Calculated properties

Compound; Space group; Case; Functional; Result; lab value
BiTeSe; C2/m; -; DFT-PBEsol; ΔE_f -0.21 eV per atom; -
AlInGa2As4; Pc; superlattice period 2 + 2; DFT-r2SCAN; average volume per atom 24.1 A^3/atom; -
B4 magnesium oxide; -; -; DFT (LDA); average volume per atom 11.7 A^3/atom; MgO (Fm-3m): volume = 9.34 Å³/atom (diffraction)
Rb2AgP; Cmcm; -; DFT-r2SCAN; average volume per atom 31.3 A^3/atom; -